Calculated properties

Q: What does BEEF-vdW give for a neutral hafnium vacancy defect (site 1 of 3) in Hf<sub>5</sub>CuZn<sub>4</sub> (space group P4/mmm, No. 123) (40-site supercell, all Δμ = 0 relative to the elemental phases) (remark: doubtful: it includes the strain energy of another functional's geometry)?
A: The ΔE<sub>f</sub> is 1.53 eV.

Q: What does LDA give for MgY2S3 (space group I4/mmm) (remark: doubtful: it includes the strain energy of another functional's geometry)?
A: The formation enthalpy is -1.99 eV per atom.

Q: What does HSE06 give for gold at the lithium position (site 2 of 2) in hexagonal lithium peroxide (space group P6<sub>3</sub>/mmc, No. 194) (dopant: Au, 2.78%)?
A: The calculated largest spacing between adjacent energy levels near the Fermi level is 4.192 eV and the calculated ε(lowest unoccupied) − ε(highest occupied) is 4.192 eV.
Experimentally, undoped LiO (P63/mmc) has an optical gap of 3.0 eV (powder, 295 K, UV/Vis diffuse reflectance).

Task: estimate the PBEsol result for the Ti<sub>2</sub>N<sub>2</sub>O (010) surface (space group Cmc2<sub>1</sub>, No. 36) (9.0 Å thick film).
Answer: ionisation energy 4.72 eV

Q: What does r2SCAN give for germanium at the aluminum position in La<sub>2</sub>FeAlO<sub>6</sub> (space group C2/m, No. 12) (1 in every 4 substituted) (remark: not the ground state)?
A: The length of lattice vector a is 9.457 Å, the unit-cell edge length b is 5.476 Å, the cell length c is 5.529 Å, the mean distance between the dopant and its 6 nearest neighbours is 1.889 Å and the relative change in mean atomic volume is 0.859 %.

Task: estimate the r2SCAN result for NbAu4Ag (space group P4/mmm).
Answer: length of lattice vector a 2.936 Å, cell length c 12.15 Å, density 15.67 g/cm^3, mean nearest-neighbor separation 2.878 Å and shortest interatomic distance d<sub>min</sub> 2.866 Å

Task: estimate the PBEsol result for RuCs2Cl4Br2 (space group I4/mmm, No. 139).
Answer: formation enthalpy -1.28 eV per atom

Task: estimate the r2SCAN result for the Sr<sub>2</sub>CuFeO<sub>3</sub>S (100) surface (space group P4/nmm, No. 129) (5.8 Å thick film).
Answer: mean nearest-neighbor separation 2.142 Å, slab thickness d between the centres of the outermost atoms 4.375 Å and shortest interatomic distance d<sub>min</sub> 1.838 Å

Q: What does r2SCAN+SOC give for GaAl3PSb3 (space group R3m)?
A: The average DOS within approximately ±0.4 eV of the Fermi level is 0.035 states/eV per atom.

Task: estimate the r2SCAN result for neutral ruthenium on the tantalum site in Ta<sub>2</sub>W<sub>2</sub>Ru (space group I4/mmm, No. 139) (25-site supercell, all Δμ = 0 relative to the elemental phases).
Answer: ΔE<sub>f</sub> 1.28 eV

Task: estimate the r2SCAN result for neutral niobium on the aluminum site (next to 8 Al, 2 Mo, 1 Nb and 1 Ti) in TiNbMo<sub>2</sub>Al<sub>12</sub> (space group I4/mmm, No. 139) (cell size N<sub>atoms</sub> = 32).
Answer: average DOS within approximately ±0.4 eV of the Fermi level 0.355 states/eV per atom

Q: What does r2SCAN give for a neutral Al vacancy in MnCoPtAl (space group F-43m) (32-atom cell) (remark: doubtful: two programs disagree under PBEsol)?
A: The spin polarisation of the electronic states near the Fermi level is -7.38 %.

Q: What does vdW-DF-C09 give for the Mg<sub>3</sub>La<sub>3</sub>IrPd<sub>2</sub> (10-10) surface (space group P-62m, No. 189) (6.5 Å thick film)?
A: The work function φ is 2.35 eV.

Task: estimate the DD-RSH-CAM result for germanium at the cadmium position in zinc-blende cadmium telluride (1 in every 16 substituted).
Answer: calculated largest spacing between adjacent energy levels near the Fermi level 1.330 eV and calculated ε(lowest unoccupied) − ε(highest occupied) 1.330 eV
In experiments on undoped CdTe (F-43m), the band gap is 1.45 eV (298 K).

Q: What does HSEsol give for a neutral Ti-on-Ga antisite in Ti2Ni2Ga (space group P4/mbm) (30-atom cell)?
A: The average DOS within approximately ±0.4 eV of the Fermi level is 0.523 states/eV per atom.

Q: What does PBEsol give for chlorine at the tellurium position in hexagonal palladium monotelluride (1 in every 16 substituted)?
A: The substitutional energy is 0.31 eV.

Task: estimate the SOGGA11 result for Pt substituting for Au (site 1 of 4) in Au4CuInSn6 (space group R3) (1 in 8).
Answer: average DOS within approximately ±0.4 eV of the Fermi level 0.379 states/eV per atom

Q: What does BEEF-vdW give for Ca2AgAuPb4 (space group P-4m2)?
A: The average DOS within approximately ±0.4 eV of the Fermi level is 0.480 states/eV per atom.

Q: What does r2SCAN+D4 give for antimony at the silicon position in orthorhombic silicon diselenide (space group Ibam, No. 72) (1 in every 16 substituted)?
A: The total spin moment per cell is 1 Bohr magnetons and the largest on-site spin moment is 0.196 Bohr magnetons.

Task: estimate the r2SCAN result for the LaNi<sub>2</sub>SbN (100) surface (space group Cmcm, No. 63) (5.6 Å thick film).
Answer: mean nearest-neighbor separation 2.122 Å, slab thickness d between the centres of the outermost atoms 4.304 Å and shortest interatomic distance d<sub>min</sub> 1.743 Å

Task: estimate the PBEsol result for the (100) surface of MgBeZn2O4 (space group I-42m) (6.6 Å film).
Answer: E<sub>vac</sub> − E<sub>CBM</sub> 5.70 eV

Q: What does r2SCAN give for a neutral carbon vacancy defect (site 1 of 4) in HfTi<sub>5</sub>C<sub>3</sub> (space group C2/m, No. 12) (cell size N<sub>atoms</sub> = 36)?
A: The average DOS within approximately ±0.4 eV of the Fermi level is 0.656 states/eV per atom.

Q: What does r2SCAN give for germanium at the phosphorus position (next to 2 Cu and 2 Si) in CuSi<sub>2</sub>P<sub>3</sub> (space group Cm, No. 8) (1 in every 15 substituted)?
A: The length of lattice vector a is 6.463 Å, the unit-cell edge length b is 11.12 Å, the cell length c is 3.639 Å, the mean distance between the dopant and its 4 nearest neighbours is 2.334 Å and the relative change in mean atomic volume is 0.947 %.

Task: estimate the PBEsol result for phosphorus at the nitrogen position in Ti<sub>2</sub>AlN (space group P6<sub>3</sub>/mmc, No. 194) (1 in every 8 substituted).
Answer: substitutional energy 3.54 eV

Q: What does PBEsol give for germanium at the silicon position in Rh<sub>4</sub>NiSi<sub>2</sub> (space group R-3m, No. 166) (1 in every 8 substituted)?
A: The average DOS within approximately ±0.4 eV of the Fermi level is 0.824 states/eV per atom.

Q: What does GAM give for a neutral ruthenium vacancy defect in Ru<sub>2</sub>O<sub>5</sub> (space group C2/m, No. 12) (O-rich limit, 28-atom supercell) (remark: doubtful: it includes the strain energy of another functional's geometry)?
A: The ΔE<sub>f</sub> is 1.84 eV.

Task: estimate the r2SCAN+SOC result for a neutral germanium vacancy defect in Sr<sub>2</sub>SnGe<sub>2</sub> (space group P4/mbm, No. 127) (30-site supercell, all Δμ = 0 relative to the elemental phases) (remark: doubtful: it includes the strain energy of another functional's geometry).
Answer: ΔE<sub>f</sub> 0.61 eV

Task: estimate the r2SCAN result for TiNbMoCo (space group F-43m).
Answer: average DOS within approximately ±0.4 eV of the Fermi level 0.568 states/eV per atom and spin polarisation of the electronic states near the Fermi level 19.14 %

Q: What does HSE06 give for a neutral oxygen vacancy defect (site 4 of 4) in TiSi<sub>3</sub>O<sub>8</sub> (space group P3, No. 143) (36-site supercell, all Δμ = 0 relative to the elemental phases)?
A: The ΔE<sub>f</sub> is 5.60 eV.

Task: estimate the PBEsol result for Sr substituting for Eu in EuAu5 (space group P6/mmm) (1 in 6).
Answer: average DOS within approximately ±0.4 eV of the Fermi level 1.346 states/eV per atom, spin polarisation of the electronic states near the Fermi level 75.08 %, total spin moment per cell 34.85 Bohr magnetons and largest on-site spin moment 6.809 Bohr magnetons

Task: estimate the r2SCAN result for Ta<sub>2</sub>W<sub>4</sub>Mo (space group R-3m, No. 166).
Answer: average DOS within approximately ±0.4 eV of the Fermi level 0.386 states/eV per atom

Q: What does r2SCAN give for the Nb<sub>4</sub>Au (001) surface (space group C2/m, No. 12) (16.2 Å thick film)?
A: The mean nearest-neighbor separation is 2.687 Å, the slab thickness d between the centres of the outermost atoms is 15.36 Å and the shortest interatomic distance d<sub>min</sub> is 2.476 Å.